We ran rVV10 on AsSeCl [P3m1] and found that its volume is 25 Å³ per atom.
When CaCo2Si2 [No. 139] is calculated with HSEsol, the volume is 14 Å³ per atom.
We ran r2SCAN on La2Zr2O7 [No. 12] and found that its volume is 18 Å³ per atom. In experiments on La2Zr2O7 (Fd-3m), the volume is 14.26 Å³/atom (diffraction).
We ran r2SCAN on Ag2BiAsO6 [No. 5] and found that its volume is 14 Å³ per atom.
When Gd3CuO6 [No. 2] is calculated with r2SCAN, the volume is 13 Å³ per atom.
When SnPtS3Se [No. 8] (uniaxial strain ∥ [001]: +2%) is calculated with rVV10, the volume is 23 Å³ per atom.
When BaSr2Mg [No. 123] is calculated with HSE06, the volume is 50 Å³ per atom.
We ran PBEsol on AlZn3 [No. 166] and found that its volume is 15 Å³ per atom.
When MoGeAs [No. 129] is calculated with r2SCAN, the volume is 16 Å³ per atom.
We ran HSE06 on ordered Mg0.5Hg0.5Se [No. 122] (uniaxial strain ∥ [001]: +1%) and found that its volume is 28 Å³ per atom.
When Cs2HgI [No. 63] is calculated with r2SCAN, the volume is 57 Å³ per atom.
When RuPb [No. 221] is calculated with HSE06, the volume is 18 Å³ per atom.